DFT results

Compound	Space group	Case	experiment	Method	Remark	Result
NbMo2N3	#174	+0.75% uniaxial strain along [0001]	-	DFT (r2SCAN)	-	density of states within about 0.2 eV of the Fermi level 0.759 states/eV per atom; energy relative to the unstrained cell 0.782 meV/atom; uniaxial stress, positive in tension 3.238 GPa
YLuO3	#156	-	-	DFT (PBE)	-	elastic constant C33 180.3 GPa; elastic constant C44 80.17 GPa; Poisson's ratio (Hill average) 0.373; longitudinal speed of sound in a polycrystal 5.054 km/s; transverse speed of sound in a polycrystal 2.272 km/s; elastic Debye temperature 322.6 K
Zr2LaKO6	#123	-	-	MACE-MPA-0 (machine-learned potential)	-	volume 15 Å³/atom
gadolinium oxytelluride (Gd2O2Te)	#139	-	volume 19.67 Å³/atom (diffraction)	PET-OMat-S (machine-learned potential)	-	volume 20 Å³/atom
GaTi2SeS2	#5	+1.2% uniaxial strain along [010]	-	DFT (PBEsol)	-	longest distance from Ga to its first shell of neighbours 2.675 Å; mean transverse strain -0.327 %
NiPtGeSi	#11	-	-	MACE-MPA-0 (machine-learned potential)	-	volume 15 Å³/atom
ordered Sn0.125Si0.875	#38	-	-	DFT-LDA	doubtful: the gap is so narrow that the bands may be crossed or inverted	theoretical smallest direct gap 0.233 eV
GeSi6	#160	-1% biaxial strain in the (0001) plane	-	DFT (PBEsol)	doubtful: a label or description may not fit the structure that was computed	mean electron mass 0.26 m_e